{"compound": "PbF2", "space_group": "Fm-3m", "method": "GW (G₀W₀@PBE)", "calculated band gap [eV]": 6.18, "experimental value": "band gap 5.0 eV (CaF2 type, approximate)"}
{"compound": "TcO2", "space_group": "P21/c, no. 14", "method": "PBEsol", "a [Å]": 5.438, "unit cell dimension b [Å]": 4.753, "lattice constant c [Å]": 5.500, "ρ_calc [g/cm^3]": 6.907, "mean NN distance [Å]": 1.943, "conventional-cell β [degrees]": 118.5, "experimental value": "a = 5.689, b = 4.755, c = 5.519 Å (neutron powder diffraction, on the paper's own axes), density 6.9 g/cm³"}
{"compound": "TaIrAl2", "space_group": "I-4m2, no. 119", "system": "-2.4% uniaxial strain along [110]", "method": "MACE-MPA-0 (machine-learned potential)", "E_strained − E_unstrained [meV per atom]": 6.417, "longitudinal stress in uniaxial tension (+) or compression (−) [GPa]": -5.773}
{"compound": "4H-Ge", "space_group": "P63/mmc", "system": "-4.5% biaxial strain in the (0001) plane", "method": "PBEsol", "E_strained − E_unstrained [meV per atom]": 52.17, "average in-plane stress (σ_xx + σ_yy)/2 (tensile > 0) [GPa]": -8.703}